DFT results

1. Ga2GeO5 in P-1: r2SCAN+U calculated band gap 3.4 eV
2. calcium vanadium oxide (CaVO2) in R-3m: r2SCAN+U energy of formation -2.7 eV per atom
3. cobalt palladium arsenide (CoPdAs) in P-62m: r2SCAN volume 13 Å³ per atom
4. AuVCl6 in P-1: r2SCAN+U+rVV10 energy of formation -0.9 eV per atom
5. zinc manganese nitride (ZnMnN2) in P1, double counting: following, bands: r2scan, kelvin: 600: r2SCAN+DMFT at 600 K magnetic ions' share of the states at the poorer edge of the gap by DMFT, taken as 0 if there is no gap or a wide band sets it 0.00 %
6. thorium titanium nitride (ThTi6N2) in C2/m: r2SCAN density 6.27 g/cm³, energy above competing phases 168 meV/atom, cohesive energy 5.65 eV/atom, states at Fermi level 0.80 per eV per atom
7. rubidium samarium antimonide (Rb3SmSb2) in Ibam: r2SCAN+rVV10 energy of formation -0.8 eV per atom
8. manganese scandium sulfide (Mn2Sc2S5) in C2/m: r2SCAN+rVV10 volume 21 Å³ per atom
9. manganese titanium nitride (MnTiN2) in P2/c: r2SCAN density 5.42 g/cm³, energy above competing phases 71 meV/atom, cohesive energy 5.57 eV/atom, states at Fermi level 0.06 per eV per atom
10. Li2InAlTe4 in I-4: r2SCAN+rVV10 bulk modulus 30 GPa
11. thorium(IV) carbide (ThC) in P-62m: r2SCAN volume 19 Å³ per atom [observed: ThC (Fm-3m): volume 24.46 Å³/atom (diffraction)]
12. bismuth nickel titanium oxide (BiNi2TiO6) in R-3: r2SCAN+U+rVV10 calculated band gap 1.6 eV